Ag4O12SbTa3 [R-3]; r2SCAN; V/N: 12 Å3/atom
B3CrV [Cmcm]; r2SCAN; V/N: 8 Å3/atom
AsHf2SeSi2 [P4/nmm], spin-unpolarized; r2SCAN; V/N: 18 Å3/atom
O9P2Te2 [Cc]; r2SCAN; V/N: 13 Å3/atom; vs experiment: volume = 13.21 Å³/atom (298 K, diffraction)
BrZr [P-6m2]; r²SCAN+rVV10; V/N: 25 Å3/atom; vs experiment: BrZr (R-3m): volume = 24.86 Å³/atom (diffraction)
Ba2LuO3F [Pnma]; HSEsol; V/N: 18 Å3/atom
AgNdTe2 [P-3m1]; HSEsol; V/N: 29 Å3/atom
Cr2PdTe4 [Fd-3m]; r2SCAN; V/N: 26 Å3/atom